DFT results

GaIr3 (space group Pm-3m, No. 221)
functional: r²SCAN
volume: 14.2 Å³ per atom

Ba2AsSe (space group I41/amd, No. 141)
functional: r²SCAN
volume: 38.3 Å³ per atom

Ag24Li8Po5 (space group P-3, No. 147)
functional: r²SCAN
volume: 21.2 Å³ per atom

Ag2Te3O8 (space group P21/c, No. 14)
functional: r²SCAN
volume: 14.8 Å³ per atom

Mn5Al8 (space group I4/m), no spin
functional: r²SCAN
volume: 12.9 Å³ per atom

CdRh2Se4 (space group Fd-3m)
functional: r2SCAN+rVV10
volume: 21.6 Å³ per atom

Y7As3Se6 (space group C2/m, No. 12)
functional: r2SCAN+rVV10
volume: 27.2 Å³ per atom

CsRb2Sc2AlF12 (space group P-1)
functional: r²SCAN
volume: 17.2 Å³ per atom

Be2ZnO3 (space group I-4m2, No. 119)
functional: HSEsol
volume: 8.1 Å³ per atom

Si2AsH4 (space group Fddd)
functional: r²SCAN
volume: 31.0 Å³ per atom

Zr23ScN32 (space group Pm, No. 6)
functional: r²SCAN
volume: 12.4 Å³ per atom

Ca3NF3 (space group Pm-3m, No. 221)
functional: r²SCAN
volume: 15.6 Å³ per atom

Al8Mn4Y (space group I4/mmm, No. 139)
functional: r²SCAN
volume: 15.5 Å³ per atom

B20 ReSi
functional: r²SCAN
volume: 13.5 Å³ per atom
experimental value: volume = 13.61 Å³/atom (diffraction)

dhcp La (space group P63/mmc, No. 194)
functional: r2SCAN+rVV10
volume: 36.6 Å³ per atom
experimental value: volume = 37.42 Å³/atom (diffraction)

In4CdP4S (space group R3m, No. 160)
functional: r2SCAN+rVV10
volume: 25.4 Å³ per atom